Calculated properties

DFT (PBEsol) predicts that Ru3Ir2Si5 (C2/m, No. 12) has a V/N of 13 A^3/atom.
HSE06 hybrid DFT gives Li8ZrSnO8 (Amm2, No. 38) a V/N of 11 A^3/atom.
r2SCAN meta-GGA gives tetragonal Mo5Si3 (I4/mcm) a V/N of 14 A^3/atom. Measurements on it find a volume of 14.17 Å³/atom (diffraction).
HSE06 hybrid DFT gives TiW2Ga3 (Cmmm, No. 65) a V/N of 15 A^3/atom.
r²SCAN+D3(BJ) predicts that C4H6N4O3Se2 (P-1) (at 2 GPa) has a V/N of 10 A^3/atom.
HSE06 hybrid DFT predicts that Zn7HgSe7Te (P3m1, No. 156) (+2% axial strain in the [0001] direction) has a V/N of 25 A^3/atom.
r2SCAN meta-GGA gives Au4AgIn (Cmmm) a V/N of 18 A^3/atom.
SevenNet-0 (machine-learned potential) gives SrCu2F6 (C2/m) a V/N of 15 A^3/atom.
DFT (PBEsol) predicts that CsBH2F2 (P1) has a V/N of 17 A^3/atom.
DFT (PBEsol) gives Ru3NiGa4 (R-3m, No. 166) a V/N of 13 A^3/atom.
HSE06 hybrid DFT predicts that Ti3Co2Cu (P4/mmm, No. 123) has a V/N of 13 A^3/atom.
SevenNet-l3i5 (machine-learned potential) predicts that MgSc2HfO6 (P-6m2, No. 187) has a V/N of 12 A^3/atom.
HSE06 hybrid DFT gives lithium metatantalate (Pnma, No. 62) (3 GPa) a V/N of 10 A^3/atom. Experiment gives LiTaO3 (R3c) at ambient pressure a volume of 10.57 Å³/atom (293 K, diffraction).
rigid-ion Morse (force field) gives strontium zincate (Cmcm, No. 63) a V/N of 14 A^3/atom. As measured, SrZnO2 (Pnma) has a volume of 13.90 Å³/atom (diffraction).
HSE06 hybrid DFT gives SnHgZn2S4 (I-42m, No. 121) a V/N of 24 A^3/atom.
r²SCAN+rVV10 gives RuMoS4Cl (P4/nmm, No. 129) a V/N of 23 A^3/atom.
DFT (PBEsol) gives CrV2MoN4 (P-3m1, No. 164) (biaxial ε∥ = +2%, (0001) plane) a V/N of 9 A^3/atom.
HSE06 hybrid DFT predicts that Sr3Mg4Y (P4/mmm, No. 123) has a V/N of 35 A^3/atom.
r2SCAN meta-GGA gives BaTiSe3 (P63/mmc) a V/N of 26 A^3/atom.
r2SCAN meta-GGA gives CaAg2Se4 (I41/a, No. 88) a V/N of 25 A^3/atom.
vdW-DF2 predicts that HgBr3 (C2, No. 5) (remark: doubtful: it relaxed to a cell whose proportions differ from the given one's by over 8%) has a V/N of 37 A^3/atom.
r²SCAN+SOC gives TiMo15 (Pm-3m, No. 221) a V/N of 16 A^3/atom.
PET-MAD-S 1.6 (machine-learned potential) gives In2PAs (P-6m2, No. 187) a V/N of 22 A^3/atom.
r2SCAN meta-GGA predicts that HgPbSe2 (P-4m2, No. 115) has a V/N of 34 A^3/atom.